| crystal | symmetry | case | experiment | method | volume [Å³/atom] |
|---|---|---|---|---|---|
| Ga5SbP4As2 | No. 8 | - | - | DFT-PBEsol | 21.9 |
| Zr2SrBaO6 | No. 123 | - | - | DFT-PBE | 15.0 |
| rock salt tin antimonide | No. 225 | -0.5% uniaxial strain along [001] | unstrained SnSb (Fm-3m): volume 28.79 Å³/atom (diffraction) | MACE-MPA-0 (machine-learned potential) | 29.2 |
| Cd2HgTe3 | I-4m2 | - | - | r2SCAN+rVV10 | 34.8 |
| Co2PdNi | Pmmm | - | - | DFT-PBE | 12.2 |
| Zr3CN2 | No. 12 | C2/m order with 50% unlike pairs | - | DFT-r2SCAN | 12.4 |
| TaO2F | P42/mmc | -2.4% biaxial strain in the (100) plane | - | PET-MAD-S 1.6 (machine-learned potential) | 14.3 |
| LiI | I4/mmm | - | LiI (Fm-3m): volume 27.00 Å³/atom (diffraction) | r2SCAN+rVV10 | 31.4 |
| Al8YRb | No. 12 | +0.5% biaxial strain in the (010) plane | - | DFT (LDA) | 20.9 |
| Ni2Pt2GeSi3 | No. 6 | - | - | PET-OMat-S (machine-learned potential) | 14.2 |
| HfZnCu2O4 | No. 164 | - | - | DFT-PBE | 13.0 |
| YInP2 | P4/mmm | - | - | DFT (LDA) | 21.2 |
| CdPbSSe | No. 25 | - | - | DFT-PBE | 27.5 |
| Zn2SnSiO6 | R3 | - | - | PET-MAD-S 1.6 (machine-learned potential) | 9.8 |
| AlV | P-6m2 | -0.75% biaxial strain in the (0001) plane | - | DFT-PBEsol | 14.0 |
| CaMnN2 | P63/mmc | +1% biaxial strain in the (11-20) plane | - | DFT-PBE | 11.1 |
| CdMg3S4 | P3m1 | - | - | PET-OMat-S+D3(BJ) (machine-learned potential) | 23.0 |
| In2GaAlP4 | I-4 | +2% biaxial strain in the (100) plane | - | revTPSS | 23.4 |
| Al2SiO5 | No. 58 | - | volume 10.70 Å³/atom (298 K, diffraction) | MACE-MPA-0 (machine-learned potential) | 11.1 |
| SnTlCsF6 | No. 156 | - | - | SevenNet-l3i5 (machine-learned potential) | 20.9 |
| Al | Im-3m | - | Al (Fm-3m): volume 16.41 Å³/atom (diffraction) | DFT-r2SCAN | 16.1 |
| beta-Si3N4 | P63/m | at 7.5 GPa | Si3N4 (P63/m) at ambient pressure: volume 10.42 Å³/atom (diffraction) | GFN1-xTB (tight binding) | 10.9 |
| Hg2SSe | P3m1 | - | - | DFT-PBE | 28.9 |
| In | Im-3m | - | In (I4/mmm): volume 26.14 Å³/atom (diffraction) | DFT-PBE | 27.5 |
| Ga2Fe3Mn3 | No. 38 | -1.5% biaxial strain in the (010) plane | - | DFT-PBEsol | 11.5 |
| ZrHfSrBaO6 | No. 47 | - | - | DFT-PBEsol | 14.2 |
| Ga3AlAs4 | Pm | -1% biaxial strain in the (001) plane | - | GFN1-xTB (tight binding) | 23.0 |
| SiGe5N8 | No. 6 | +1.5% biaxial strain in the (001) plane | - | DFT-PBEsol | 12.2 |
| PdNi3Ge2Si2 | Pm | +0.75% biaxial strain in the (010) plane | - | DFT-PBE | 13.8 |
| PtZrSe4 | No. 10 | at 2 GPa | - | r2SCAN+D3(BJ) | 22.2 |
| Bi2AlPbLi | No. 47 | +1.2% biaxial strain in the (001) plane | - | DFT-PBEsol | 32.8 |
| wurtzite aluminum antimonide | No. 186 | - | AlSb (F-43m): volume 28.86 Å³/atom (diffraction) | DFT-PBE | 30.2 |